compound; symmetry; case; method; remark; result; experiment
AuCoP; F-43m; -; DFT-r2SCAN; -; volume 15.1 Å³/atom; -
V3TiC2P2; P3m1; -; DFT-HSE06; -; lowest optical phonon at the zone centre (negative if imaginary) 173.3 cm⁻¹; -
ZnCd5SeS3Te2; Cm; -; DFT-PBEsol; without LO-TO splitting; highest zone-center phonon frequency 293 cm-1; -
Ti5Cd; P-6m2; at 10 GPa; MACE-MPA-0 (machine-learned potential); without LO-TO splitting; highest zone-center phonon frequency 230 cm-1; -
ScGa2; P6/mmm; -; BEEF-vdW; -; volume 17.9 Å³/atom; ScGa2 (Imma): volume = 18.06 Å³/atom (diffraction)
ordered Al0.5In0.5Pt; Pmm2; -; DFT-HSE06; -; "density of states within about 0.2 eV of the Fermi level 0.265 states/eV per atom; mean Fermi velocity 9.424 10⁵ m/s"; -
Ta2Nb3VN6; P-6m2; -; DFT-r2SCAN; -; "resistivity from phonons at 300 K (in the basal plane) 28.59 μΩ cm; resistivity from phonons at 300 K (along c) 30.04 μΩ cm; electron-phonon coupling constant λ 0.218; electrons' mean free path at 300 K 9.591 nm"; -
MoCo8; I4/mmm; -; DFT-PBEsol; -; "elastic constant C13 204.0 GPa; elastic constant C33 350.1 GPa; elastic constant C44 175.6 GPa; largest spin moment on one atom 1.296 μB; Poisson's ratio (Hill average) 0.289; longitudinal speed of sound in a polycrystal 6.506 km/s"; -